We ran r²SCAN on hexagonal SnPt and found that its volume is 20.3 Å³/atom. Measurements on it find a volume of 19.78 Å³/atom (diffraction). When rhombohedral Tl2SrAs2 (space group No. 166) is calculated with WC, the density of states within about 0.2 eV of the Fermi level is 0.068 states/eV per atom. We ran LDA on rhombohedral PdSrBr6 (space group No. 148) and found that its formation energy is -1.22 eV/atom. When TiMnPdCd (space group Pmmm) (-1.5% biaxial strain in the (010) plane) is calculated with PET-OMat-S (machine-learned potential) (remark: doubtful: it relaxed to a cell whose proportions differ from the given one's by over 8%), the volume is 15.5 Å³/atom. When orthorhombic ZnCs2Cl3F2 (space group No. 38) (uniaxially strained by +0.5% along [010]) is calculated with PBEsol, the density of states within about 0.2 eV of the Fermi level is 0.908 states/eV per atom, the energy relative to the unstrained cell is 0.009 meV/atom and the uniaxial stress, positive in tension is 0.068 GPa. When La2C2As4ClF (space group Pm) is calculated with PBEsol, the volume is 23.3 Å³/atom. When cubic YbKBr3 (space group No. 221) is calculated with HSE06, the volume is 35.9 Å³/atom. When tetragonal PbAuTeF (space group No. 129) is calculated with PBEsol, the formation energy is -0.89 eV/atom.